Simulation summary

Formula & Symmetry & Case & Functional & Remark & Result & measured \\
\hline
Sn5S2Se3 & R-3m & uniaxial strain ε = -1% along [100] & hybrid DFT (HSE06) & doubtful: the step to a band edge, which was taken from another method's bands, may not hold here & theoretical energy gap 0.00 eV & - \\
tantalum monophosphide & P-6m2 & biaxially strained by -2.25% in the (11-20) plane & PW91 & - & density of states within about 0.2 eV of the Fermi energy 0.161 states/eV per atom; mean magnitude of the group velocity on the Fermi surface 4.103 10⁵ m/s; strain energy per atom 20.70 meV per atom; average in-plane stress (tensile positive) -8.800 GPa & - \\
GaAlPSb & R3m & - & DFT (PBE) & without LO-TO splitting & highest phonon wavenumber at q = 0 (without LO–TO splitting) 410 cm-1 & - \\
face-centered cubic cobalt metal & - & - & WC & - & net spin moment 1.67 μB/atom & saturation moment per atom 1.7 μB (fcc, approximate value) \\
sodium nitrite & Imm2 & uniaxial strain ε = -0.8% along [010] & DFT (PBE) & - & theoretical smallest direct gap 2.569 eV & unstrained NaNO2 (Imm2): optical gap 3.14 eV (single crystal, 298 K, approximate, optical absorption edge) \\
MgHg3S3Se & Pm & - & PBE0@PBE & - & theoretical energy gap 1.51 eV & - \\
HfZrGe2O8 & I-4 & - & HSE06@PBE & - & theoretical energy gap 5.89 eV & - \\
Ga5InN6 & P3m1 & -0.5% biaxial strain in the (0001) plane & r²SCAN+rVV10 & - & volume per atom 11.9 Å3/atom & - \\
Ag2In & P63/mmc & at 5 GPa & DFT (PBE) & - & volumetric strain -5.686 % & - \\
SnZnS2 & P-6m2 & - & r²SCAN+rVV10+SOC & - & average electron effective mass 0.77 m_0 & - \\
Au2SnS3 & Imm2 & - & PET-MAD-S 1.6 (machine-learned potential) & - & volume per atom 23.7 Å3/atom & - \\
TaWSe4 & - & sheet & DFT (PBE) & - & enthalpy of formation -0.67 eV per atom & - \\
CaF2-type PtGa2 & - & - & PET-MAD-S 1.6 (machine-learned potential) & - & Hill-averaged shear modulus GH 9.05 GPa; isotropic Young's modulus in the Voigt–Reuss–Hill (VRH) scheme 26.41 GPa; second-order elastic constant C11 123.7 GPa; second-order elastic constant C12 101.6 GPa; second-order elastic constant C44 7.91 GPa & - \\
CsRbVF6 & Cmcm & - & PBE+U & - & volume per atom 18.7 Å3/atom & - \\
Ni2Ge & Pnma & +1.5% biaxial strain in the (010) plane, other dimensions held & DFT (PBE) & - & density of states within about 0.4 eV of the Fermi energy 0.505 states/eV per atom; strain energy per atom 5.339 meV per atom; average in-plane stress (tensile positive) 4.745 GPa & - \\
MgCd2HgSe4 & Pmm2 & - & MACE-MPA-0 (machine-learned potential) & - & Hill-averaged shear modulus GH 13.90 GPa; isotropic Young's modulus in the Voigt–Reuss–Hill (VRH) scheme 37.35 GPa; polycrystalline Poisson's ratio ν (Hill average) 0.343; longitudinal wave speed cL in a polycrystal 3.297 km/s; transverse acoustic velocity vT in polycrystalline form 1.611 km/s; Debye temperature (elastic) 174.0 K & - \\
chromium dibromide & P-1 & (001) biaxial strain, ε∥ = +1%, ε⊥ = 0 & PBE+D3(BJ) & - & net spin moment 0.00 μB/atom & - \\
HfPdSi4 & F222 & at 20 GPa & DFT (PBEsol) & - & a 4.724 Å; b 7.760 Å; c-axis lattice parameter 8.777 Å; mass per unit volume 8.201 g/cm³; average nearest-neighbor distance ⟨dNN⟩ 2.530 Å; mean distance d_avg of the 10 nearest atoms from the Hf site 2.628 Å & - \\
HfMo2VO8 & P-4m2 & - & DFT (PBEsol) & doubtful & volume per atom 11.5 Å3/atom & - \\
Zr2SSe3 & P3m1 & - & GFN1-xTB (tight binding) & doubtful: it relaxed to a cell whose proportions differ from the given one's by over 8%; without LO-TO splitting & highest phonon wavenumber at q = 0 (without LO–TO splitting) 251 cm-1 & - \\
Ga2BAs3 & P3m1 & - & DFT (r2SCAN) & without LO-TO splitting & highest phonon wavenumber at q = 0 (without LO–TO splitting) 644 cm-1 & - \\
MoAl2 & I41/amd & at 6 GPa & DFT (PBE) & - & volume per atom 14.7 Å3/atom & - \\
GaSb & F-43m & on the lattice of InSb & r²SCAN+D3(BJ) & without LO-TO splitting & highest phonon wavenumber at q = 0 (without LO–TO splitting) 176 cm-1 & unstrained GaSb (zinc blende, F-43m): highest zone-centre phonon 225.6 cm⁻¹ (Raman scattering) \\
TiVSi2 & Pmmm & shear strain of +3.6% between the [100] and [010] directions & DFT (PBEsol) & - & density of states within about 0.2 eV of the Fermi energy 0.705 states/eV per atom; mean magnitude of the group velocity on the Fermi surface 3.777 10⁵ m/s & - \\
NaCl-type scandium monosulphide & - & biaxially strained by +0.75% in the (110) plane & DFT (PBEsol) & without LO-TO splitting & highest phonon wavenumber at q = 0 (without LO–TO splitting) 324 cm-1 & - \\
TaZrMo4 & F-43m & under 10 GPa & DFT (PBEsol) & - & a 7.348 Å; mass per unit volume 10.98 g/cm³; average nearest-neighbor distance ⟨dNN⟩ 2.745 Å; mean distance d_avg of the 16 nearest atoms from the Ta site 3.080 Å & - \\
AlGaN2 & P3m1 & (11-20) biaxial strain, ε∥ = -3%, ε⊥ = 0 & GW (G0W0 from PBE) & - & theoretical smallest direct gap 4.792 eV & - \\
CsVF4 & Pmmn & - & PBE+U & - & net spin moment 0.00 μB/atom & - \\
Ag2Se & Fm-3m & - & DFT (r2SCAN) & - & volume per atom 21.8 Å3/atom & Ag2Se (P212121): volume 19.80 Å³/atom (diffraction) \\
Bi2Al4O9 & Pbam & +1% biaxial strain in the (001) plane & DFT (PBEsol) & - & average electron effective mass 0.57 m_0 & - \\
La2PdCuSb4 & P-4m2 & -1.5% biaxial strain in the (001) plane & DFT (PBEsol) & - & lattice strain perpendicular to the (001) planes 1.905 % & - \\
TaWMo2As4 & Pmm2 & - & DFT (PBE) & - & density of states within about 0.2 eV of the Fermi energy 0.530 states/eV per atom & - \\